First-principles data

ordered Ga<sub>0.4</sub>Al<sub>0.6</sub>P (No. 8) (+0.75% [100] uniaxial strain) was studied in r2SCAN meta-GGA, where its onset of strong absorption (10 per μm) equals 3.437 eV, its reflectance at 589 nm equals 26.95 %, its refractive index at 589 nm equals 3.159, its extinction coefficient at 589 nm equals 0.000, its refractive index at 193 nm equals 1.584 and its extinction coefficient at 193 nm equals 3.044. Within HSE06 hybrid DFT, LaYTa<sub>2</sub>O<sub>8</sub> (No. 82) is found to have a density of 7.527 g/cm³, a mean distance to the nearest neighbour of 1.963 Å, a lattice constant a of 5.301 Å, a lattice constant c of 11.27 Å and a mean distance from the La site to its 8 nearest neighbours of 2.472 Å. Within HSE06 hybrid DFT, Nb3HfSi2Sn2 (P-6m2) is found to have a density of states within about 0.4 eV of the Fermi level of 0.383 states/eV per atom. Within DFT-LDA, FePd<sub>2</sub>Ga (No. 123) is found to have a bulk modulus of 199 GPa. Within PBEsol+SOC, HfAu<sub>4</sub> (No. 139) is found to have an energy of formation of -0.38 eV per atom. Fr2PdF5 (P4/mmm) was studied in GGA-PBEsol, where its density of states within about 0.2 eV of the Fermi level equals 0.071 states/eV per atom. ordered Mg<sub>0.25</sub>Hg<sub>0.75</sub>S (No. 160) (+2.4% biaxial strain in (0001), no Poisson relaxation) was studied in M06-SX, where its calculated smallest direct gap equals 0.997 eV. Within DFT-LDA, 6R-TaS<sub>2</sub> (-0.8% [1-100] uniaxial strain) is found to have a density of states within about 0.2 eV of the Fermi level of 0.570 states/eV per atom. Ca2Pd6B (Fm-3m) was studied in GGA-PBEsol, where its Poisson's ratio (Hill average) equals 0.324, its longitudinal speed of sound in a polycrystal equals 4.852 km/s, its transverse speed of sound in a polycrystal equals 2.474 km/s and its elastic Debye temperature equals 330.8 K. Zn2AlNSe2 (Cmc21, #36) was studied in WC (remark: doubtful: it includes the strain energy of another functional's geometry), where its energy of formation equals -0.73 eV per atom. Within HSE06 hybrid DFT, AgAlO<sub>2</sub> (No. 166) (in the AgGaO<sub>2</sub> lattice) is found to have a calculated band gap of 2.61 eV. Measurements on unstrained AgAlO2 (R-3m) find an optical gap of 3.6 eV (powder, diffuse reflectance). Within PET-OMat-S (machine-learned potential), Ga4AsSb3 (I-42m) is found to have a bulk modulus of 47 GPa. Ag<sub>2</sub>ZnSi<sub>2</sub> (No. 12) was studied in GGA-PBEsol, where its density of states within about 0.2 eV of the Fermi level equals 0.320 states/eV per atom. Pb<sub>2</sub>CdS<sub>3</sub> (No. 139) was studied in AM05 (remark: doubtful: it includes the strain energy of another functional's geometry), where its energy of formation equals -0.46 eV per atom. Within GGA-PBEsol, Mn2CuGe (P4/mmm) (spins up-down-up-down) is found to have a mean distance to the nearest neighbour of 2.571 Å. Within r2SCAN meta-GGA, VCoNiSi3 (R3m) (+0.75% uniaxial strain along [1-100]) is found to have a lattice constant c of 18.84 Å, a density of 5.381 g/cm³, a mean distance to the nearest neighbour of 2.318 Å, a shortest distance from Si to its first shell of neighbours of 2.315 Å, a longest distance from Si to its first shell of neighbours of 2.678 Å and a mean transverse strain of -0.183 %.